Sc₂SnC (R3̄m, rhombohedral) by r²SCAN → phonon-limited resistivity at 300 K 30.9 μΩ cm
LaCuP (P63/mmc) by GGA-PBEsol → phonon-limited resistivity at 300 K 50.4 μΩ cm
Ti2AlN (P63/mmc) by r²SCAN → phonon-limited resistivity at 300 K 18.2 μΩ cm; vs experimental value: resistivity 39 μΩ cm (295 K)
SrScIn (P4/nmm, tetragonal) by GGA-PBEsol (remark: doubtful) → phonon-limited resistivity at 300 K 88.1 μΩ cm
Zr2InC (R3m) by r²SCAN → phonon-limited resistivity at 300 K 15.4 μΩ cm
PtCdAg2 (P-6m2) by GGA-PBEsol (remark: doubtful) → phonon-limited resistivity at 300 K 5.5 μΩ cm
TaRuAl (P6̄2m, hexagonal) by GGA-PBEsol → phonon-limited resistivity at 300 K 110.1 μΩ cm
BaLuPd₂P₂ (P3̄m1, trigonal) by GGA-PBEsol → phonon-limited resistivity at 300 K 21.9 μΩ cm